Simulation summary

[r2SCAN+U] F6 He2 Mg1 Ni1 (R3̄): atomic volume = 11 A^3/atom
[optB86b-vdW] Ag4 Bi2 Sr1 (R3̄m): atomic volume = 24 A^3/atom
[r2SCAN+rVV10] cubic Cs₂CuSbCl₆: atomic volume = 27 A^3/atom
[r2SCAN+rVV10] Li2ZnTe2 (Ibam): atomic volume = 24 A^3/atom
[DFT-r2SCAN] K3TlPb4O6 (R3): atomic volume = 22 A^3/atom
[DFT-r2SCAN] RaSr2Ca (Fm-3m): atomic volume = 55 A^3/atom
[DFT-r2SCAN] Ba1 H3 Ni1 (Pm3̄m): atomic volume = 11 A^3/atom
[DFT-r2SCAN] Ac1 Mo2 O8 Rb1 (I4̄): atomic volume = 16 A^3/atom
[DFT-r2SCAN] B2 Ba1 Mg1 O5 (C2): atomic volume = 13 A^3/atom
[r2SCAN+rVV10] CaGeTe2 (R-3m): atomic volume = 29 A^3/atom
[r2SCAN+rVV10] Bi2 I2 Mg1 (R3̄m): atomic volume = 37 A^3/atom
[r2SCAN+rVV10] GdAc4S5 (I4/m): atomic volume = 27 A^3/atom
[DFT-r2SCAN] Na3 Tb1 Tl4 (R3m): atomic volume = 27 A^3/atom
[r2SCAN+rVV10] La1 Rh2 Si2 (I4/mmm): atomic volume = 17 A^3/atom
[DFT-r2SCAN] behoite (Be(OH)₂): atomic volume = 7 A^3/atom; vs expt.: volume = 7.38 Å³/atom (diffraction)
[DFT-r2SCAN] Al1 Hf1 Mo1 (Cmcm): atomic volume = 18 A^3/atom
[r2SCAN+rVV10] Bi6 Br1 Ni1 (Cm): atomic volume = 32 A^3/atom
[DFT-r2SCAN] RbLiF2 (I-42d): atomic volume = 15 A^3/atom; vs expt.: RbLiF2 (C2/c): volume = 15.92 Å³/atom (diffraction)
[r2SCAN+D4] Au1 I4 Li1 (P2₁/c): atomic volume = 34 A^3/atom; vs expt.: volume = 33.09 Å³/atom (diffraction)
[DFT-r2SCAN] chalcopyrite CuGaSe₂: atomic volume = 22 A^3/atom; vs expt.: volume = 21.76 Å³/atom (293 K, diffraction)
[r2SCAN+rVV10] Ag1 Cl1 Sb2 Se3 (P2₁/m): atomic volume = 25 A^3/atom
[DFT-r2SCAN] Re1 Si4 Ti1 (Cmmm): atomic volume = 13 A^3/atom
[r2SCAN+rVV10] Ac3 B2 La3 N7 (Cm): atomic volume = 17 A^3/atom
[rev-vdW-DF2] As1 Br5 Cl4 (I4̄): atomic volume = 32 A^3/atom
[r2SCAN+D4] C1 Cd1 Cl1 Lu1 (P3̄m1): atomic volume = 19 A^3/atom
[HSE06+D3] Na6 O1 Se2 (I4/mmm): atomic volume = 19 A^3/atom
[r2SCAN+rVV10] Mg1 Pt1 Te1 (F4̄3m): atomic volume = 21 A^3/atom
[DFT-HSE06] Cu3 Ga1 I2 Te2 (P4̄m2): atomic volume = 28 A^3/atom
[DFT-r2SCAN] Dy1 N2 Nb1 (P6₃/mmc): atomic volume = 12 A^3/atom
[r2SCAN+rVV10] Cl3 K1 Pb1 (R3̄): atomic volume = 33 A^3/atom
[DFT-r2SCAN] Li4 O5 Zn3 (C2): atomic volume = 10 A^3/atom
[DFT-r2SCAN] Ca3SbN (Pm-3m): atomic volume = 23 A^3/atom; vs expt.: volume = 22.87 Å³/atom (diffraction)